| Formula | Space group | Case | experimental value | Functional | Remark | Result |
|---|---|---|---|---|---|---|
| SrMoF6 | R-3 | O substituting for F (O_F), 4.17% O doping | - | r²SCAN | doubtful: the cells may differ in a second way, such as a distortion that only some of them made, so their differences needn't come from the stated change | density of states within about 0.4 eV of the Fermi level 0.165 states/eV per atom |
| HfZr2Cu | P4/mmm | - | - | r²SCAN | - | density of states within about 0.2 eV of the Fermi level 0.758 states/eV per atom; mean Fermi velocity 2.859 10⁵ m/s |
| elpasolite Rb2NaCrF6 | - | Cs substituting for Rb (Cs_Rb), 1/6 substitution | - | GGA-PBEsol | - | net spin moment of the cell 9 μB; largest spin moment on one atom 2.497 μB |
| MgTe | P42/mnm | (100) surface, 7.8 Å film | - | WC | - | electron affinity 3.2 eV |
| AgCu | P4/mmm | - | - | r²SCAN | - | volume 14 Å³/atom |
| Al7P4As2Sb | R3m | neutral As-on-Al antisite (site 7 of 7), 56-atom cell, from the pure elements | - | LDA | doubtful: it includes the strain energy of another functional's geometry | formation energy 2.4 eV |
| β-PbO2 | - | Fe substituting for Pb (Fe_Pb), 1/8 substitution | - | r²SCAN | - | lattice constant a 4.941 Å; lattice constant c 3.336 Å; mean distance from the doped site to its 6 nearest neighbours 1.934 Å; change in volume per atom -4.294 % |
| Cu2ZnSnO4 | C2/m | neutral Zn-on-Sn antisite defect (Zn_Sn), 32-atom cell, chemical potentials of the pure elements | - | r²SCAN | doubtful | formation energy 1.6 eV |
| Ca2CdAs2 | Cmc21 | neutral As vacancy (8-fold site), 30-atom cell | undoped Ca2CdAs2 (Cmc21): band gap 1.0 eV (UV/vis absorption) | HSE | - | calculated widest gap near the Fermi level 0.667 eV; calculated gap between filled and empty levels 0.328 eV; net spin moment of the cell 1 μB; largest spin moment on one atom 0.098 μB |
| Na5CuN2 | I4/mmm | - | - | HSE | doubtful: it includes the strain energy of another functional's geometry | formation energy 0.2 eV/atom |
| MgGa3 | I4/mmm | - | - | GGA-PBEsol | - | density of states within about 0.4 eV of the Fermi level 0.360 states/eV per atom |
| CaPd4Bi2 (100) | P42/mnm | 12.0 Å slab | - | TM | - | density of states within about 0.2 eV of the Fermi level 0.626 states/eV per atom |
| In5Ga2AsSb6 | Cm | - | - | r²SCAN | - | formation energy -0.2 eV/atom |
| CaAu2Al | R-3m | (11-20) surface, 4.5 Å film | - | r²SCAN+D3(BJ)-ATM | - | calculated band gap 0.0 eV |
| CuTiGe | I4/mmm | - | - | SevenNet-0 (machine-learned potential) | - | volume 15 Å³/atom |
| Fe5Pt2PdNi2 | Pmmm | - | - | HSE | doubtful: the cells may be in different spin or electronic states, so their differences needn't come from the stated change | density of states within about 0.2 eV of the Fermi level 0.367 states/eV per atom; spin polarisation near the Fermi level -45.88 %; largest spin moment on one atom 3.431 μB |
| TaPd3 | Pmmn | - | - | PET-OMat-S (machine-learned potential) | without LO-TO splitting | highest zone-center phonon 219 cm-1 |
| Sr3Bi2 (11-20) | P-3m1 | 14.1 Å slab | - | r²SCAN+SOC | - | ionization potential 3.2 eV |
| ScCu9Al2 | C2/m | neutral O at an interstitial site (O_i), 36-atom cell, chemical potentials of the pure elements | - | BEEF-vdW | doubtful: it includes the strain energy of another functional's geometry | formation energy -3.1 eV |
| MgCd2HgTe4 | Amm2 | Zn substituting for Cd (Zn_Cd), 1/8 substitution | - | r²SCAN | - | lattice constant a 4.611 Å; lattice constant b 9.194 Å; lattice constant c 13.02 Å; mean distance from the doped site to its 4 nearest neighbours 2.676 Å; change in volume per atom -1.288 % |
| MgCu2SiS2Se2 (110) | Fmm2 | 13.8 Å slab | - | BEEF-vdW | doubtful: it includes the strain energy of another functional's geometry | surface energy 0.6 J/m2 |
| cubic perovskite SrTiO3 | - | Er substituting for Sr (Er_Sr), 1/8 substitution | - | GGA-PBEsol | - | lattice constant a 3.885 Å |
| Mg2SeI2 | R-3m | isolated sheet, 1 layer thick | - | optB88-vdW | - | hole mass (harmonic mean over directions) 0.432 m_e |
| TaFeGe (010) | Pnma | 7.6 Å slab | - | r²SCAN | - | magnetic moment 0.6 μB/atom |